First-principles data

* Co2FeGa (space group Fm-3m): PET-OMATPES (a learned potential that was trained on r2SCAN), at its own relaxed structure and not DFT's V/N 11.4 A^3/atom; vs measured: volume 11.80 Å³/atom (diffraction)
* TmPt3 (space group Pm-3m): optB88-vdW V/N 17.1 A^3/atom; vs measured: volume 16.48 Å³/atom (diffraction)
* Na3Sn2ClF6 (space group R-3c): vdW-DF3-opt2 V/N 17.0 A^3/atom
* Mg3Sb2 (space group P-3m1): PET-OMat (a learned potential that was trained on PBE), at its own relaxed structure and not DFT's V/N 26.5 A^3/atom; vs measured: volume 26.18 Å³/atom (diffraction)
* Ba2NiWO6 (space group Fm-3m): revPBE+D3 V/N 13.2 A^3/atom; vs measured: volume 13.11 Å³/atom (diffraction)
* KPb2Cl5 (space group P21/c, monoclinic): rVV10 V/N 27.6 A^3/atom; vs measured: volume 27.44 Å³/atom (diffraction)
* K2B4O7 (space group P-1): LAK V/N 11.9 A^3/atom; vs measured: volume 11.92 Å³/atom (diffraction)
* BaEr2ZnO5 (space group Pnma, orthorhombic): HSEsol V/N 13.1 A^3/atom; vs measured: volume 13.61 Å³/atom (diffraction)
* P2Se5 (space group P21/c): revPBE+D3 V/N 23.4 A^3/atom; vs measured: volume 26.97 Å³/atom (295 K, diffraction)
* alpha-ZnMoO4: BLYP V/N 15.8 A^3/atom; vs measured: volume 14.27 Å³/atom (diffraction)
* BaZnOS (space group Cmcm, orthorhombic): DFT (PBE) V/N 20.0 A^3/atom; vs measured: volume 19.47 Å³/atom (240 K, diffraction)
* weissbergite (TlSbS2) (space group P-1): HSE06 hybrid DFT (remark: it relaxed far from the starting structure) V/N 29.5 A^3/atom; vs measured: volume 26.66 Å³/atom (diffraction)
* LiGaO2 (space group Pna21): r2SCAN+D3 V/N 10.6 A^3/atom; vs measured: volume 10.75 Å³/atom (diffraction)
* GdPd (space group Cmcm, orthorhombic): PET-OMat (a learned potential that was trained on PBE), at its own relaxed structure and not DFT's V/N 23.4 A^3/atom; vs measured: volume 22.41 Å³/atom (diffraction)
* α-Bi2Mo3O12: MS2 V/N 14.0 A^3/atom; vs measured: volume 13.99 Å³/atom (diffraction)
* D03 Fe3Ga (space group Fm-3m, cubic): revPBE+D3 V/N 11.5 A^3/atom; vs measured: Fe3Ga (Pm-3m): volume 12.45 Å³/atom (diffraction)